crystal  symmetry  case  functional  remark  conduction-band effective mass [m₀]  expt.
CsSrBr3  P1  -  PBE+D3(BJ)  -  0.37  -
ScCsRb2F6  I4/m  -  PBEsol  -  0.51  -
GaInP2  P-4m2  -  revPBE+D3(BJ)  -  0.07  GaInP2 (alloy, F-43m): electron mass = 0.092 m_e (film, optically detected cyclotron resonance)
BaSrZr2O6  Pmm2  -2.4% uniaxial strain along [001]  LDA  -  0.47  -
Ga2Al2PAs3  P-4m2  +1% biaxial strain in the (001) plane  r2SCAN  -  0.20  -
NbLi8K2SbO10  P1  -  LDA+U  -  0.84  -
HfSiO4  Cmmm  -  PBE  -  0.51  -
SiWO5  Pm  -  rev-vdW-DF2  doubtful  2.17  -
Sc2CdTe4  I-4  -3% uniaxial strain along [001]  PBE  -  0.54  -
Zn3Cd3S5Se  P3m1  -  PBEsol  -  0.12  -
In2GaAlO6  R3  at 4 GPa  PBE+D3  -  0.22  -
InLaO3  P3m1  -  PBEsol  -  0.28  -
Ag3Na3O2I2  P-4m2  -1% biaxial strain in the (001) plane  PBEsol  -  0.23  -
Al3Ga2InP6  Cm  -0.8% uniaxial strain along [001]  PBEsol  -  0.35  -
Y4Sc3InN8  P2/m  +1% uniaxial strain along [001]  PBEsol  doubtful  0.23  -
Ti2Pb3SiO9  P4/mmm  at 7.5 GPa  PBEsol  -  0.60  -
NaCl-type AgCl  -  -0.5% biaxial strain in the (001) plane  LDA  -  0.25  unstrained AgCl (Fm-3m): electron mass = 0.43 m_e (polaron mass, cyclotron resonance)
15R-ZnS  -  -  PBE  -  0.17  ZnS (phase not stated): electron mass = 0.28 m_e (at Γ)
Ga3P2N  Cc  -  GLLB-SC  -  0.15  -
ZrHf3O8  Pmm2  +1.5% biaxial strain in the (010) plane  r²SCAN+rVV10  doubtful: the result may have an error that comes from the set-up or the analysis  1.09  -
SnSiO4  C2  -1.5% biaxial strain in the (100) plane  vdW-DF-cx  -  0.68  -
NbTaY2O8  C2  +1% biaxial strain in the (001) plane  PBE  doubtful  3.49  -
ScInZn3O6  R3m  -  PBEsol  -  0.22  -
PbGe2C3  P3m1  -  r2SCAN  -  0.12  -
ScLuY2O6  P-6m2  -  SCAN  -  0.93  -
alpha-Bi2SeO5  Aem2  -3% biaxial strain in the (100) plane  rev-vdW-DF2  -  0.79  -
Zn3MgO4  P3m1  -3.6% biaxial strain in the (0001) plane, other dimensions held  PBEsol  doubtful: the differences between the cells may be largely numerical noise or rounding  0.21  -
Ge3SiO8  P2/m  -  PBE  -  0.26  -
NaLuSSe  I41md  +1.5% uniaxial strain along [110], other dimensions held  PBE  -  0.38  -
HfZr2O6  Immm  at 3 GPa  PBEsol  -  0.78  -
Sn3SiO8  R-3  -1% biaxial strain in the (0001) plane  optB88-vdW  -  0.14  -
CdK2F2Cl2  I4/mmm  -  rVV10  -  0.49  -